Calculated properties

| Crystal | Space group | Case | measured | Theory | Remark | Result |
|---|---|---|---|---|---|---|
| orthorhombic SrCaTi2O6 | Imm2, no. 44 | - | - | DFT-PBE | doubtful: it includes the strain energy of another functional's geometry | ΔEf -3.1 eV per atom |
| Ta4Co7Cu | C2/m | +0.5% biaxial strain in the (100) plane | - | DFT-PBE | - | computed bandgap energy 0.0 eV |
| monoclinic Hf2TaNbC4 | C2/m, no. 12 | - | - | PET-OMat-S (machine-learned potential) | - | average volume per atom 12 A^3/atom |
| trigonal Nb2WMoS8 | P3m1, no. 156 | (0001) biaxial strain, ε∥ = +3%, ε⊥ = 0 | - | PBE+D3(BJ) | - | total energy per atom referenced to zero strain 24.59 meV/atom; average in-plane normal stress (+ tensile, − compressive) 7.205 GPa |
| BaEuZr2O6 | P4/mmm | - | - | PBE+U | - | total magnetic moment per atom 0.7 Bohr magnetons per atom |
| SrCr2As2 | I4/mmm | +2.4% uniaxial strain along [001] | - | PET-OMat-S (machine-learned potential) | doubtful: it relaxed to a cell whose proportions differ from the given one's by over 8% | average volume per atom 21 A^3/atom |
| tetragonal BaCuGaP2 | I-4m2, no. 119 | - | - | DFT-PBEsol | doubtful | density of states within about 0.2 eV of the Fermi energy 0.113 states/eV per atom |
| rhombohedral CaZrPd4Bi2 | R-3m, no. 166 | - | - | PET-OMat-S (machine-learned potential) | - | average volume per atom 21 A^3/atom |
| rhombohedral BaZrS2 | R-3m, no. 166 | +1.5% [1-100] uniaxial strain | - | SevenNet-l3i5 (machine-learned potential) | - | average volume per atom 24 A^3/atom |
| GeZnO2 | P3m1 | - | - | MACE-MPA-0 (machine-learned potential) | - | lowest zone-center optical phonon frequency (negative if imaginary) -33.03 cm⁻¹ |
| trigonal ordered W0.5Mo0.5Al5 | P312, no. 149 | - | - | PET-OMAD-S (machine-learned potential) | - | Hill shear modulus 96.27 GPa; isotropic Young's modulus in the Voigt–Reuss–Hill (VRH) scheme 232.8 GPa; c11 245.4 GPa; c12 64.47 GPa; c13 75.48 GPa; c33 281.6 GPa |
| Pd2CoNiO4 | P2/m | -3% uniaxial strain along [001] | - | DFT-PBEsol | - | maximum distance from Pd to its first-shell neighbors 1.954 Å; average transverse strain 1.228 % |
| manganese(II) iodide (MnI2) | - | nanosheet, uniaxially strained by -1% along a shortest lattice vector | - | DFT-PBEsol | - | directionally averaged hole effective mass (harmonic mean) 0.539 m_e; largest atomic spin magnetic moment 4.291 Bohr magnetons; total energy per atom referenced to zero strain 0.510 meV/atom; uniaxial stress (tension positive) -0.325 N/m |
| cubic LiLaHfTiO6 | F-43m, no. 216 | - | - | DFT-PBE | - | cell length a 7.982 Å; crystallographic density Dx 6.115 g/cm3; average nearest-neighbour interatomic distance 2.131 Å; minimum first-shell distance around Ti 1.946 Å; maximum distance from Ti to its first-shell neighbors 1.946 Å |
| orthorhombic Ag5SbS4 | Cmc2_1, no. 36 | (010)-plane biaxial strain: -2% | Ag5SbS4 (Cmc21): a = 7.833, b = 12.458, c = 8.527 Å (diffraction, on the paper's own axes); unstrained Ag5SbS4 (stephanite, Cmc21): density 6.28 g/cm³ (calculated from X-ray cell) | DFT-PBEsol | - | cell length a 7.535 Å; b 12.44 Å; lattice parameter c 8.389 Å; crystallographic density Dx 6.668 g/cm3; average nearest-neighbour interatomic distance 2.481 Å; minimum first-shell distance around S 2.467 Å |
| rhombohedral Li2SnMoO6 | R-3, no. 148 | - | - | DFT (LDA) | - | lowest zone-center optical phonon frequency (negative if imaginary) 159.8 cm⁻¹; direction-averaged optical dielectric constant 5.686 |
| Ti3AlN | Pm-3m | +3% uniaxial strain along [110] | - | DFT (r2SCAN) | - | lowest zone-center optical phonon frequency (negative if imaginary) 133.8 cm⁻¹ |
| monoclinic Y3Sc2Ga3N8 | Cm, no. 8 | - | - | DFT-PBEsol | - | ΔEf -1.2 eV per atom |
| MgZnPI | P3m1 | - | - | DFT-PBEsol | - | average volume per atom 28 A^3/atom |
| trigonal AgCuCl2 | P3m1, no. 156 | - | - | DFT-PBE | - | cell length a 3.938 Å; lattice parameter c 6.913 Å; crystallographic density Dx 4.334 g/cm3; average nearest-neighbour interatomic distance 2.392 Å; minimum first-shell distance around Cl 2.311 Å; maximum distance from Cl to its first-shell neighbors 2.553 Å |
| Ge11Si | P3m1 | - | - | vdW-DF-cx | doubtful: it includes the strain energy of another functional's geometry | ΔEf 0.0 eV per atom |
| orthorhombic lanthanum niobate (LaNbO4) | Cmmm, no. 65 | - | LaNbO4 (monoclinic, C2/c): density 5.906 g/cm³ (powder, X-ray density, XRD unit cell) | DFT-PBEsol | - | crystallographic density Dx 5.638 g/cm3; average nearest-neighbour interatomic distance 2.042 Å; cell length a 7.216 Å; b 7.381 Å; lattice parameter c 3.271 Å; mean distance between the lanthanum site and the 6 closest atoms 2.375 Å |
| rhombohedral GeSb2SeTe3 | R3m, no. 160 | - | - | rev-vdW-DF2 | doubtful: the gap is so narrow that the bands may be inverted | electron effective mass 0.13 m_e |
| monoclinic BiVSe4 | P2_1/m, no. 11 | starting from the P21 structure | - | PET-OMat-S (machine-learned potential) | - | Hill shear modulus 3.32 GPa; isotropic Young's modulus in the Voigt–Reuss–Hill (VRH) scheme 8.26 GPa; ΔE relative to Cmcm -32.72 meV/atom; VRH Poisson's ratio 0.246; polycrystalline longitudinal elastic wave velocity vl 1.522 km s⁻¹; vt (polycrystal) 0.883 km s⁻¹ |
| trigonal ordered Cd0.75Zn0.25S | P3m1, no. 156 | (0001)-plane biaxial strain: -2.4% | - | DFT-PBE | - | average volume per atom 24 A^3/atom |
| tetragonal RhPtCd4 | I4/mmm, no. 139 | - | - | MACE-MPA-0 (machine-learned potential) | - | bulk modulus B0 73 GPa |
| triclinic NaLiY2S4 | P1, no. 1 | ordered P1 structure | - | DFT (r2SCAN) | - | crystallographic density Dx 3.269 g/cm3; average nearest-neighbour interatomic distance 2.680 Å; cell length a 6.753 Å; b 7.825 Å; lattice parameter c 7.849 Å |
| SnSi3O8 | C2 | - | - | rigid-ion Morse (force field) | - | bulk modulus B0 10 GPa |
| tetragonal Bi2RuAlO6 | P4/mmm, no. 123 | - | - | MACE-MPA-0 (machine-learned potential) | - | average volume per atom 12 A^3/atom |
| monoclinic Sc4YB2N7 | Cm, no. 8 | - | - | PET-OMat-S (machine-learned potential) | - | Hill shear modulus 64.75 GPa; isotropic Young's modulus in the Voigt–Reuss–Hill (VRH) scheme 164.1 GPa; VRH Poisson's ratio 0.267; polycrystalline longitudinal elastic wave velocity vl 7.300 km s⁻¹; vt (polycrystal) 4.115 km s⁻¹; ΘD (elastic) 594.5 K |
| trigonal In2AlN3 | P3m1, no. 156 | (0001)-plane biaxial strain: +2% | - | DFT-PBE | - | directionally averaged hole effective mass (harmonic mean) 0.209 m_e; total energy per atom referenced to zero strain 8.632 meV/atom; average in-plane normal stress (+ tensile, − compressive) 5.067 GPa |
| trigonal LaScAl2O6 | P-3m1, no. 164 | - | - | DFT-PBE | - | ΔEf -3.1 eV per atom |